DFT results

Crystal & Symmetry & Functional & Result & experiment \\
\hline
B11 TiAu & P4/nmm & r2SCANh & lattice parameter a 3.307 Å; c-axis length 6.113 Å & a = 3.335, c = 6.028 Å \\
CuAl2-type Mn2B & - & BEEF-vdW & lattice parameter a 5.087 Å; c-axis length 4.186 Å & a = 5.15, c = 4.21 Å (CuAl2 type (C16)) \\
Zr5Ge3 & #193 & r2SCAN+D4 & lattice parameter a 8.068 Å; c-axis length 5.606 Å & a = 7.99 Å \\
VOCl & #59 & r2SCAN & lattice parameter a 3.304 Å; lattice parameter b 3.758 Å; c-axis length 8.189 Å & a = 3.78, b = 3.3, c = 7.91 Å (orthorhombic layered oxyhalide (FeOCl type), on the paper's own axes) \\
β-FeNaO2 & - & PBE0 & lattice parameter a 5.695 Å; lattice parameter b 7.089 Å; c-axis length 5.394 Å & a = 5.672, b = 7.136, c = 5.377 Å (diffraction, on the paper's own axes) \\
NiLuSi3 & #65 & RPBE & lattice parameter a 3.926 Å; lattice parameter b 21.030 Å; c-axis length 3.932 Å & - \\
LiNaHSiB3O8 & #14 & r2SCAN0 & lattice parameter a 6.715 Å; lattice parameter b 13.728 Å; c-axis length 7.640 Å; β angle 124.18 degrees & - \\
CrCs2O4 & #62 & PBE+U & lattice parameter a 8.586 Å; lattice parameter b 6.419 Å; c-axis length 11.472 Å & a = 8.363, b = 6.226, c = 11.135 Å (diffraction, on the paper's own axes) \\